1. Na3AlNb2O6 (space group R-3m), (0001) surface: r²SCAN surface energy per unit area 1.17 J/m^2
2. ZnAlON (space group Pmc21): HSE formation enthalpy -1.58 eV per atom
3. Mg3CdTe8 (space group R-3): HSEsol computed minimum direct band gap 1.64 eV, computed energy gap including spin-orbit interaction 1.37 eV, crystal density 5.79 g/cc, energy relative to competing phases 15 meV per atom
4. Ti2GeSi3 (space group C2221), (130) surface: r²SCAN surface energy per unit area 1.70 J/m^2
5. Ru3Ge4Sb3 (space group Im-3m): r²SCAN formation enthalpy -0.15 eV per atom
6. TiGeO4 (1 0 0) (space group I-4): r²SCAN surface energy per unit area 1.02 J/m^2
7. WZnNF5 (space group P4): r2SCANh computed minimum direct band gap 3.36 eV, computed energy gap including spin-orbit interaction 3.30 eV, crystal density 4.99 g/cc, energy relative to competing phases 98 meV per atom
8. Al3B8 (space group P6/mmm): r²SCAN formation enthalpy 0.00 eV per atom
9. Nb3TmO6 (0001) (space group P6_322): r²SCAN vacuum work function 2.95 eV
10. In4AsTe3 (space group Pm-3m): r²SCAN formation enthalpy -0.30 eV per atom
11. ordered Ga0.2Al0.8P (space group Imm2): HSE formation enthalpy -0.69 eV per atom
12. Al3Ni2Mn (space group Cmmm): r²SCAN formation enthalpy -0.50 eV per atom
13. GaBi2O5 (space group C2/c): r2SCAN+rVV10 formation enthalpy -1.36 eV per atom
14. Al7Si2P7 (space group R3m): r²SCAN high-frequency dielectric constant 8.24, lowest optical phonon frequency at Γ 107 cm^-1, ω_max(Γ) with LO–TO splitting 508 cm^-1, average polar-mode frequency ⟨ω⟩ 437 cm^-1
15. AuPt2Ba (space group R-3m): GGA-PBEsol bulk modulus K 79 GPa
16. BaB3C12N3H (space group P-6): r²SCAN bulk modulus K 129 GPa
17. SmKO2 (space group P6_3/mmc): HSE (remark: 4f levels left out) computed minimum direct band gap 5.48 eV
18. Cs2W3Mo3Se3S3 (space group P-6): r2SCAN+rVV10 formation enthalpy -0.80 eV per atom
19. Al2BiSbP2TeS8 (space group P1): r2SCAN+rVV10 net magnetic moment μ 0.00 μB/atom
20. Au4AgI5 (space group C222_1): HSEsol high-frequency dielectric constant 5.17, lowest optical phonon frequency at Γ 8 cm^-1, ω_max(Γ) with LO–TO splitting 212 cm^-1
21. ordered Ga0.75Al1.25O3 (space group Pm): HSE computed minimum direct band gap 5.50 eV, computed energy gap including spin-orbit interaction 5.39 eV, crystal density 4.58 g/cc, energy relative to competing phases 8 meV per atom
22. Ru2TiSc (3 3 1) (space group Fm-3m): GGA-PBEsol surface energy per unit area 2.58 J/m^2
23. Dy2MoO6 (dysprosium oxymolybdate) (space group C2/c): r2SCAN+U crystal density 7.53 g/cc, energy relative to competing phases -45 meV per atom
24. Li2W2O7 (lithium ditungstate) (space group C2): r2SCANh static k value 18.6 [observed: Li2W2O7 (P-1): static permittivity 12.2 (polycrystal, 94.1% dense, microwave measurement at 9.8 GHz)]
25. RhBiO3 (space group R3c): HSE computed bandgap 1.96 eV [observed: RhBiO3 (Pnma): band gap 1.3 eV (powder, diffuse reflectance)]
26. La2Sb2O7 (space group Fd-3m): r²SCAN net magnetic moment μ 0.00 μB/atom
27. KGeH3 (potassium germyl) (space group Pnma), temperature: 300: Boltzmann equation in PET-MAD, on a structure that the potential relaxed and DFT didn't MLIP-predicted mean relative line width of the phonon modes at room temperature from the Peierls-Boltzmann equation 17.69 %
28. AgMg2GaSe4 (space group I-42m): r2SCAN+rVV10 volume per atom 25.2 Å³ per atom
29. CdSrO2 (space group Fd-3m): DD-r2SCANH with spin-orbit coupling computed bandgap 4.09 eV
30. YOF (space group Pbca), temperature: 300: Boltzmann equation in r2SCAN average lattice thermal conductivity at room temperature (r2SCAN) 5.61 W/(m K), lattice thermal conductivity along the least conductive direction at room temperature (BTE, r2SCAN) 4.10 W/(m K), r2SCAN Boltzmann-transport lattice thermal conductivity anisotropy (highest/lowest direction) at room temperature 1.64, mean relative phonon linewidth at room temperature (r2SCAN) 2.3 %, wave-like tunneling fraction of the lattice thermal conductivity at room temperature from the Boltzmann transport equation with r2SCAN 8.59 %
31. SnPb2CaTe4 (space group R-3m), temperature: 300: r²SCAN lattice contribution to the thermal conductivity at room temperature, maximized over direction (Boltzmann equation, r2SCAN functional) 0.73 W/(m K), average LTC at room temperature excluding isotope scattering, from r2SCAN Boltzmann transport calculations 0.69 W/(m K), relative weight of four-phonon processes in the scattering of heat-conducting phonons at room temperature (r2SCAN Boltzmann transport) 20.1 %, thermal-conductivity-weighted median phonon mean free path at room temperature from r2SCAN BTE calculations 4.6 nm, κ_lat along the a axis at room temperature from the phonon Boltzmann equation in r2SCAN 0.73 W/(m K), κph(300 K) parallel to b from the Peierls–Boltzmann equation at the r²SCAN level 0.73 W/(m K)
32. V5Cr2Li5O12 (space group P1): r2SCAN+U crystal density 4.55 g/cc, energy relative to competing phases 11 meV per atom